First-principles data

When ZrPt3Se6Te2 (space group P3m1) is calculated with MS-PBEl, the calculated band gap is 0.00 eV.
We ran GGA-PBEsol on TaWSi (space group P-62m) and found that its energy of formation is -0.46 eV per atom.
When CI2Se4 (space group Pna2_1) is calculated with vdW-DF3-opt1, the mean electron mass is 0.45 electron masses.
When Nb2TaC2 (space group C2/c) is calculated with BEEF-vdW, the volume is 13.1 Å³ per atom.
We ran GLLB-SC on PbS (space group P63mc) (-2% biaxial strain in the (0001) plane) and found that its mean electron mass is 0.23 electron masses. Experimentally, unstrained PbS (halite, Fm-3m) has an electron mass of 0.16 m_e (density-of-states).
When Ba3ZnAs2O (space group P4/mmm) (at 1 GPa) is calculated with PET-MAD-S 1.6 (machine-learned potential), the volume is 32.1 Å³ per atom.
When Cd2Al2S2Se3 (space group P-3m1) (on the lattice of Mg2Al2S2Se3) is calculated with rev-vdW-DF2, the calculated band gap is 0.60 eV.
When Y5AgIn4 (space group P4/mmm) is calculated with PET-OMat-S (machine-learned potential), the lowest optical phonon at the zone centre (negative if imaginary) is 40.15 cm⁻¹.
We ran GGA-PBEsol on Cs2YbBrCl3 (space group Cmcm) and found that its transverse speed of sound in a polycrystal is 1.498 km/s and its elastic Debye temperature is 152.8 K.
When Mo4AgGeC2 (space group P-6m2) is calculated with HSE, the density of states within about 0.2 eV of the Fermi level is 0.366 states/eV per atom, the shear modulus (Hill average) is 86.59 GPa, the Young's modulus (Hill average) is 228.0 GPa, the elastic constant C11 is 345.7 GPa, the elastic constant C12 is 120.8 GPa and the elastic constant C13 is 159.1 GPa.
We ran GGA-PBEsol on In6IrTeSe (space group P-62c) and found that its calculated band gap is 0.00 eV.
We ran LDA on AuZn5 (space group Cmmm) and found that its reflectance at 589 nm is 85.97 %, its refractive index at 589 nm is 1.117, its extinction coefficient at 589 nm is 5.230, its refractive index at 193 nm is 0.624 and its extinction coefficient at 193 nm is 1.711.
We ran r²SCAN on TaMoIrRh (space group Pmmm) (remark: doubtful) and found that its mean Fermi velocity is 5.727 10⁵ m/s.
We ran GGA-PBEsol on SrSnO3 (space group Imma) (-1% biaxial strain in the (100) plane) (remark: doubtful) and found that its hole mass (harmonic mean over directions) is 1.637 m_e.
We ran r2SCAN+D3(BJ) on CO2-III (+1.2% uniaxial strain along [100]) and found that its hole mass (harmonic mean over directions) is 2.746 m_e, its energy relative to the unstrained cell is -0.100 meV/atom and its uniaxial stress, positive in tension is 0.193 GPa.
When CdMg5Te6 (space group P3m1) is calculated with r²SCAN, the volume is 34.0 Å³ per atom.
When K2PdHg2Cl8 (space group C2/m) is calculated with r²SCAN (remark: doubtful), the mean electron mass is 1.68 electron masses.
We ran WC on AuAg2SnBi (space group P3m1) and found that its volume is 23.6 Å³ per atom.
We ran GGA-PBEsol on Pt2Si3 (space group P6_3/mmc) and found that its volume is 15.8 Å³ per atom.
We ran WC on Sr2TiPtO6 (space group I4/m) and found that its calculated smallest direct gap is 0.957 eV.
When Co4Pd (space group R-3m) is calculated with r²SCAN, the net moment is 1.55 μB per atom.
We ran GGA-PBEsol on Ag2CdBr2I2 (space group P1) and found that its bulk modulus is 14 GPa.
When Cu2ZnSnS4 (space group Ama2) is calculated with LAK (remark: doubtful: it includes the strain energy of another functional's geometry), the energy relative to the I-42m order is 99.31 meV/atom.
We ran r²SCAN on scheelite ScVO4 (+1% biaxial strain in the (001) plane, other dimensions held) and found that its calculated smallest direct gap is 2.713 eV. Measurements on unstrained ScVO4 (I41/amd) find an optical gap of 3.49 eV (77 K, lowest band of the luminescence excitation spectrum).
We ran GGA-PBEsol on Ca3WO6 (space group P21/c) (+1.2% uniaxial strain along [100]) and found that its median energy of the optical transitions is 7.549 eV, its energy relative to the unstrained cell is 0.837 meV/atom and its uniaxial stress, positive in tension is 1.968 GPa.
When Pb3Cd2S3Te2 (space group R3m) is calculated with mBEEF (remark: doubtful: it includes the strain energy of another functional's geometry), the energy of formation is -0.45 eV per atom.
When YBO3 (space group R-3c) is calculated with SevenNet-l3i5 (machine-learned potential), the bulk modulus is 136 GPa. Measurements on YBO3 (monoclinic pseudo-vaterite, C2/c) find a bulk modulus of 164 GPa (high-pressure powder XRD).
We ran Tersoff (force field) on lonsdaleite Si and found that its energy relative to the P43212 structure is -416.1 meV/atom.
We ran WC on Pb2MnWO6 (space group Fm-3m) (remark: doubtful: it includes the strain energy of another functional's geometry) and found that its energy of formation is -1.59 eV per atom.
We ran BEEF-vdW on gamma-GeSe (space group P6_3mc) (remark: doubtful: it relaxed to a cell whose proportions differ from the given one's by over 8%) and found that its bulk modulus is 20 GPa. Measurements on GeSe (Pnma) find a bulk modulus of 37.9 GPa.
When triclinic CaGe2O5 (+3% biaxial strain in the (010) plane) is calculated with LC-ωPBE, the calculated band gap is 9.76 eV.
We ran SevenNet-0 (machine-learned potential) on ZrSnSi2O8 (space group I-4) (+1.5% biaxial strain in the (001) plane) and found that its energy relative to the unstrained cell is 5.513 meV/atom and its mean in-plane stress, positive in tension is 5.732 GPa.